Simulation summary

With DFT (PBEsol), we obtain for CsRbLi$_2$Se$_2$ [P4mm, tetragonal] a ΔE$_f$ of -1.20 eV per atom.

With GFN1-xTB (tight binding), we obtain for Al$_4$P$_3$As [P$\bar{4}$m2, tetragonal] (biaxially strained by -1% in the (001) plane) a cell volume per atom of 21.3 A^3/atom.

With DFT (r2SCAN), we obtain for Ti$_6$PdPb [Pm$\bar{3}$, cubic] a polycrystalline longitudinal elastic wave velocity v$_l$ of 5.475 km s⁻¹, a polycrystalline transverse sound velocity of 3.018 km s⁻¹ and an elastic-constant Debye temperature T$_D$ of 388.1 K.

Calculations on Cu$_4$ZrTe$_4$ [I$\bar{4}$2m, tetragonal] with DFT (PBEsol) yield a computed smallest direct gap of 1.347 eV.

With TASK, we obtain for SnGe$_4$Se$_4$Te [R3m, rhombohedral] a computed band-gap energy of 0.52 eV.

Calculations on InSbS$_4$ [P2/m, monoclinic] (uniaxial [010] strain of -1.5%) with r2SCAN+D3(BJ) yield a cell volume per atom of 22.8 A^3/atom.

With DFT (PBEsol), we obtain for NaAlS$_2$ [C2, monoclinic] an electron effective mass m* of 0.43 m₀.

Calculations on Pb3SiGe4 [Amm2] with LAK (remark: doubtful: it includes the strain energy of another functional's geometry) yield a ΔE$_f$ of 0.29 eV per atom.

Calculations on BaCaFe [P21/m] with PET-OMat-S (machine-learned potential) yield a wavenumber of the lowest-lying optical phonon at the Brillouin zone centre (negative if imaginary) of 49.54 cm^-1.

Calculations on TaCo$_2$Ni [P4/mmm, tetragonal] with DFT (r2SCAN) yield a ΔE$_f$ of -0.19 eV per atom.

Calculations on YPd$_2$Ge$_2$ [I4/mmm, tetragonal] with PET-OMat-S (machine-learned potential) yield a wavenumber of the lowest-lying optical phonon at the Brillouin zone centre (negative if imaginary) of 81.38 cm^-1.

With DFT (PBEsol), we obtain for K$_4$SiGeP$_4$ [I222, orthorhombic] (uniaxial [001] strain of -1%) (remark: without LO-TO splitting) a highest optical phonon frequency at Γ of 446 cm^-1.

Calculations on Ca3HfZr2Sb6 [Cm] with r2SCAN+rVV10 yield a computed band-gap energy of 0.00 eV.

Calculations on YSc$_2$In$_2$N$_5$ [Imm2, orthorhombic] with DFT (PBEsol) (remark: doubtful) yield an ε$_s$ of 52.0.

Calculations on Zr$_2$N [R$\bar{3}$m, rhombohedral] with PET-OMAD-S (machine-learned potential) yield a shear modulus (VRH average) of 36.05 GPa, an isotropic Young's modulus in the Voigt–Reuss–Hill (VRH) scheme of 99.60 GPa, a C11 of 240.7 GPa, a C12 of 90.36 GPa, a C13 of 78.71 GPa and a C33 of 285.8 GPa.

Calculations on InAl2GaAsBi3 [Pm] with PET-MAD-S 1.6 (machine-learned potential) yield a wavenumber of the lowest-lying optical phonon at the Brillouin zone centre (negative if imaginary) of 27.84 cm^-1.

With GFN1-xTB (tight binding), we obtain for InAl4PAs4 [Imm2] (remark: without LO-TO splitting) a highest optical phonon frequency at Γ of 399 cm^-1.

With LDA (VWN), we obtain for rock-salt NaF [Fm-3m] (+3% biaxial strain in the (111) plane) a computed smallest direct gap of 5.861 eV. In the lab, unstrained NaF (Fm-3m) shows a band gap of 11.9 eV.

Calculations on La$_2$Zr$_2$O$_7$ pyrochlore with MACE-MPA-0 (machine-learned potential) yield a cell volume per atom of 14.7 A^3/atom. In the lab, it shows a volume of 14.35 Å³/atom (diffraction).

Calculations on Cd3HgSe4 [R3m] with HSE12s yield a computed smallest direct gap of 0.979 eV.

Calculations on Zn$_2$TeSe [Cm, monoclinic] with DFT (PBEsol) (remark: doubtful) yield an ε$_s$ of 9.8.

Calculations on LaSc$_2$In$_3$ [P4/mmm, tetragonal] (lattice parameters set to LaY$_2$In$_3$ values) with PET-OMat-S (machine-learned potential) yield a wavenumber of the lowest-lying optical phonon at the Brillouin zone centre (negative if imaginary) of 55.60 cm^-1.

Calculations on Mg$_2$TiO$_4$ [Imma, orthorhombic] with DFT (r2SCAN) yield a computed band-gap energy of 3.87 eV.

With DFT-LDA, we obtain for ZrSn$_2$S$_2$Se$_4$ [P3m1, trigonal] ([0001] axis strained by +2.4%, remaining dimensions unchanged) an elastic strain energy of 0.978 meV atom⁻¹ and a uniaxial tensile stress (negative in compression) of 0.740 GPa.

With DFT (r2SCAN), we obtain for AlBN2 [R3m] (+0.75% uniaxial strain along [0001]) a unit-cell edge length a of 2.845 Å, a lattice parameter c of 28.11 Å, a density of 3.329 g/cm3, a nearest-neighbor distance averaged over all atoms of 1.658 Å, a min. Al–1NN distance of 1.801 Å and a distance from Al to its farthest first-shell neighbor of 1.887 Å.

Calculations on InGa$_3$PAs$_3$ [R3m, rhombohedral] (uniaxial [1$\bar{1}$00] strain of +2%) with DFT (PBEsol) yield a wavenumber of the lowest-lying optical phonon at the Brillouin zone centre (negative if imaginary) of 40.42 cm^-1.

With r2SCAN+D3(BJ), we obtain for Nb$_2$O$_2$I$_3$Br [P1, triclinic] a cell volume per atom of 26.2 A^3/atom.

Calculations on WRu$_2$Cu [Fm$\bar{3}$m, cubic] with r2SCAN+rVV10 yield a ΔE$_f$ of 0.07 eV per atom.

Calculations on Te$_2$As$_2$Se [R$\bar{3}$m, rhombohedral] with rev-vdW-DF2 yield a ΔE$_f$ of -0.07 eV per atom.

Calculations on Si$_3$Ge$_7$ [R3m, rhombohedral] (biaxially strained by +1% in the (0001) plane) with GFN1-xTB (tight binding) yield a cell volume per atom of 23.9 A^3/atom.

Calculations on V$_2$Ga [I4/mmm, tetragonal] with DFT (PBEsol) (remark: doubtful) yield a ħω_p,c of 2.042 eV and an out-of-plane (c-axis) ρλ product of 37.63 10⁻¹⁶ Ω m².

With r2SCAN+SOC, we obtain for RhPd [P4/mmm, tetragonal] a computed band-gap energy of 0.00 eV.